{"formula": "cubic RuSe2", "xc": "LDA", "volume [Å³ per atom]": 16.9, "experimental value": "volume = 17.42 Å³/atom (diffraction)"}
{"formula": "YSc2Al3N6", "sg": "Cm", "xc": "GGA-PBEsol", "volume [Å³ per atom]": 12.9}
{"formula": "tetragonal MnFe", "sg": "No. 123", "case": "uniaxial strain ε = +0.8% along [001]", "xc": "MACE-MPA-0 (machine-learned potential)", "volume [Å³ per atom]": 10.8}
{"formula": "cubic NaLaTi2O6", "sg": "No. 225", "xc": "r²SCAN", "volume [Å³ per atom]": 11.6}
{"formula": "Sr3Ca3Au2ZnHg", "sg": "Amm2", "case": "-1.2% biaxial strain in the (001) plane", "xc": "GGA-PBEsol", "volume [Å³ per atom]": 29.6}
{"formula": "antifluorite K2S", "xc": "LDA", "volume [Å³ per atom]": 31.1, "experimental value": "volume = 33.65 Å³/atom (diffraction)"}
{"formula": "monoclinic Nb2Se3", "sg": "No. 11", "case": "uniaxial strain ε = +2.4% along [100]", "xc": "PET-OMAD-S (machine-learned potential)", "volume [Å³ per atom]": 19.8, "experimental value": "unstrained Nb2Se3 (P21/m): volume = 20.02 Å³/atom (diffraction)"}
{"formula": "Sn2CGe", "sg": "P3m1", "xc": "GGA-PBEsol", "volume [Å³ per atom]": 22.3}
{"formula": "cubic BaPtSi", "sg": "No. 198", "xc": "PET-OMat-S (machine-learned potential)", "volume [Å³ per atom]": 25.4}
{"formula": "tetragonal NaCuF2", "sg": "No. 123", "xc": "WC", "volume [Å³ per atom]": 11.7}
{"formula": "cubic Li2PdAl", "sg": "No. 216", "xc": "MACE-MPA-0 (machine-learned potential)", "volume [Å³ per atom]": 14.1, "experimental value": "volume = 13.72 Å³/atom (diffraction)"}
{"formula": "orthorhombic Fe7Pd", "sg": "No. 65", "xc": "PET-OMat-S (machine-learned potential)", "volume [Å³ per atom]": 12.2}
{"formula": "trigonal NaNbO2", "sg": "No. 156", "xc": "MACE-MPA-0 (machine-learned potential)", "remark": "doubtful: it relaxed to a cell whose proportions differ from the given one's by over 8%", "volume [Å³ per atom]": 11.8, "experimental value": "NaNbO2 (P63/mmc): volume = 11.01 Å³/atom (diffraction)"}
{"formula": "hexagonal GdCuSn", "sg": "No. 186", "case": "uniaxial strain ε = -1% along [1-100]", "xc": "GGA-PBE", "volume [Å³ per atom]": 22.2}
{"formula": "orthorhombic MoNbCN", "sg": "No. 25", "xc": "SCAN", "volume [Å³ per atom]": 10.7}
{"formula": "α-MgSO4", "case": "(001)-plane biaxial strain: -1%", "xc": "PET-MAD-S 1.6 (machine-learned potential)", "volume [Å³ per atom]": 10.9, "experimental value": "unstrained MgSO4 (Cmcm): volume = 10.96 Å³/atom (4 K, diffraction)"}
{"formula": "AlB5N3P3", "sg": "Amm2", "case": "at 6 GPa", "xc": "r²SCAN+rVV10", "volume [Å³ per atom]": 11.0}
{"formula": "orthorhombic Nb2CN", "sg": "No. 65", "case": "Cmmm configuration", "xc": "PET-OMAD-S (machine-learned potential)", "volume [Å³ per atom]": 10.8}
{"formula": "rhombohedral SrAsFeCrO6", "sg": "No. 146", "xc": "GGA-PBE", "volume [Å³ per atom]": 12.7}
{"formula": "Na2WF4Cl2", "sg": "P4/mmm", "xc": "GGA-PBE", "volume [Å³ per atom]": 22.1}
{"formula": "orthorhombic BiPO4", "sg": "No. 60", "xc": "PET-OMat-S (machine-learned potential)", "volume [Å³ per atom]": 12.6, "experimental value": "BiPO4 (P21/m): volume = 13.44 Å³/atom (diffraction)"}
{"formula": "Sn2SSe", "sg": "R-3m", "xc": "GGA-PBE", "volume [Å³ per atom]": 26.8}
{"formula": "orthorhombic HfWO4", "sg": "No. 47", "xc": "PET-OMAD-S (machine-learned potential)", "volume [Å³ per atom]": 11.8}
{"formula": "hexagonal BaLa3As3S", "sg": "No. 187", "xc": "GGA-PBE", "volume [Å³ per atom]": 35.3}
{"formula": "NiAs-type AlAs", "xc": "r²SCAN", "volume [Å³ per atom]": 18.1, "experimental value": "AlAs (F-43m): volume = 22.67 Å³/atom (diffraction)"}
{"formula": "rhombohedral SrFe2HfO6", "sg": "No. 146", "xc": "MACE-MPA-0 (machine-learned potential)", "volume [Å³ per atom]": 12.3}
{"formula": "cubic Cd3GaC", "sg": "No. 221", "xc": "LDA", "volume [Å³ per atom]": 18.5}
{"formula": "cubic CoGa2O4", "sg": "No. 227", "xc": "r²SCAN", "remark": "not the ground state", "volume [Å³ per atom]": 10.4}
{"formula": "trigonal InGa2Bi3", "sg": "No. 156", "case": "(0001)-plane biaxial strain: +0.8%", "xc": "GGA-PBE", "volume [Å³ per atom]": 35.9}
{"formula": "orthorhombic SnSO4", "sg": "No. 62", "case": "under 6 GPa pressure", "xc": "rVV10", "volume [Å³ per atom]": 12.4, "experimental value": "SnSO4 (Pnma) at ambient pressure: volume = 13.87 Å³/atom (diffraction)"}
{"formula": "cubic Fe15Co", "sg": "No. 221", "xc": "MEAM (force field)", "volume [Å³ per atom]": 11.7}
{"formula": "orthorhombic FeB4", "case": "(010)-plane biaxial strain: -3%", "xc": "GGA-PBEsol", "volume [Å³ per atom]": 6.7, "experimental value": "unstrained FeB4 (Pnnm): volume = 7.28 Å³/atom (diffraction)"}